Crystal; Symmetry; Case; Functional; Plasma frequency of the Drude term [eV]; measured
IrTe2; Pnnm; -; r2SCAN, from the optical spectrum; 3.94; IrTe2 (P-3m1): plasma energy 4.84 eV (single crystal, in the basal plane, 300 K, reflectance)
rhombohedral In3HfO6 (indium hafnium oxide); R-3, #148; -; r2SCAN, from the optical spectrum; 2.26; -
Ag3Br; I4/mmm; -; r2SCAN, from the optical spectrum; 3.29; -
cubic CaLu3CO3; Pm-3m, #221; -; r2SCAN, from the optical spectrum; 4.30; -
Ta3Te2; I4/mmm; -; r2SCAN+rVV10, from the optical spectrum; 4.25; -
TaRuSi; Pnma; -; r2SCAN, from the optical spectrum; 3.15; -
monoclinic Hg2TeF5; C2, #5; wavelength: 326, thickness: 10; r2SCAN, from the optical spectrum; 3.06; -
orthorhombic NaNiGa2 intermetallic; Cmcm, #63; -; r2SCAN+rVV10, from the optical spectrum; 5.05; -
tetragonal Cs8O (cesium oxide); I4/m, #87; -; r2SCAN, from the optical spectrum; 2.08; -
orthorhombic TiSCl; Pmmn, #59; -; r2SCAN+rVV10, from the optical spectrum; 1.76; -
rhombohedral RhIr4 intermetallic; R-3m, #166; wavelength: 633, thickness: 10; r2SCAN, from the optical spectrum; 9.89; -
cubic MgHf3CN3; Pm-3m, #221; -; r2SCAN, from the optical spectrum; 4.88; -
tetragonal La4Se4I; I4/m, #87; -; r2SCAN+rVV10, from the optical spectrum; 3.48; -
Ba5Hg3; P63/mcm; wavelength: 555, thickness: 10; r2SCAN, from the optical spectrum; 1.13; -
rhombohedral Sc20Zr7N26 (scandium zirconium nitride); R-3m, #166; -; r2SCAN, from the optical spectrum; 3.17; -
orthorhombic Ti8O5N3F8; Pmmm, #47; -; r2SCAN, from the optical spectrum; 3.20; -
trigonal zirconium mononitride; P-3m1, #164; -; r2SCAN+rVV10, from the optical spectrum; 4.39; ZrN (Fm-3m): plasma energy 8.07 eV (at room temperature, by spectroscopic ellipsometry, on an epitaxial film)
rhombohedral CaTaN2 (calcium tantalum nitride); R-3m, #166; -; r2SCAN, from the optical spectrum; 5.35; -
La8Mg2P3S6; R-3m; wavelength: 555, thickness: 200; PBEsol, from the optical spectrum; 3.42; -
tetragonal CsLiCu2Se3 (cesium lithium copper selenide); P42/mmc, #131; -; r2SCAN, from the optical spectrum; 2.41; -
tetragonal BaSF; P4/nmm, #129; -; r2SCAN, from the optical spectrum; 4.49; -
hexagonal KSnS2 (potassium tin sulfide); P63/mmc, #194; wavelength: 633, thickness: 10; r2SCAN, from the optical spectrum; 2.86; -
NdScTe6; C2/m; -; r2SCAN+rVV10, from the optical spectrum; 5.90; -
rhombohedral AsTe3; R-3m, #166; -; r2SCAN+rVV10, from the optical spectrum; 10.63; -
orthorhombic Ta3H2 (tantalum hydride); Cccm, #66; -; r2SCAN+rVV10, from the optical spectrum; 5.09; -
rhombohedral CuGeAsSe; R3m, #160; -; r2SCAN, from the optical spectrum; 1.51; -
rhombohedral LiSc3S4 (lithium scandium sulfide); R-3m, #166; -; r2SCAN+rVV10, from the optical spectrum; 3.39; -
orthorhombic CaTa6O12 (calcium tantalum oxide); Imm2, #44; -; r2SCAN, from the optical spectrum; 1.72; -
Ge4Mo3N9; P-6m2; -; r2SCAN, from the optical spectrum; 2.10; -
cubic In8SnO8 (indium tin oxide); Fm-3m, #225; -; r2SCAN, from the optical spectrum; 2.68; -
LiCuSi; Pnma; -; r2SCAN, from the optical spectrum; 5.20; -